kalicinite (KHCO$_3$) by the RPA on the volume (on r²SCAN's orbitals) => V$_0$ (RPA) 12.58 Å3/atom; vs observed: volume = 12.80 Å³/atom (diffraction)
wurtzite MgSe by HSE06 => calculated electronic band gap 3.63 eV; vs observed: MgSe (zinc blende, F-43m): band gap = 4.05 eV (300 K)
Cu$_2$CoO$_4$ (space group Fd$\bar{3}$m, No. 227) by r²SCAN+U => volume 10.0 Å3/atom
Ca$_2$VO$_3$ (space group C2/m, No. 12), start: HSE06 by spin-polarised G0W0 from HSE06 (with r²SCAN+U's spin-orbit coupling added) => E$_g$ (HSE06+G0W0+SOC) 4.11 eV, conduction-band-edge exchange splitting ΔE$_{ex}$ (G₀W₀/HSE06 + SOC) 0.00 eV, energy of the lowest unoccupied d state above the CBM (G0W0 on HSE06, with SOC) 0.15 eV